Simulation summary

Q: What does LDA give for alpha-MoO3?
A: The mean atomic volume is 11.9 Å3/atom.
Experimentally, MoO3 (Pnma) has a volume of 12.69 Å³/atom (diffraction).

Q: What does LDA give for MgCdSe2 (R3m) (on the lattice of MgZnSe2)?
A: The ⟨dNN⟩ is 2.459 angstrom and the average Cd-site bond length (4 nearest neighbors) is 2.508 angstrom.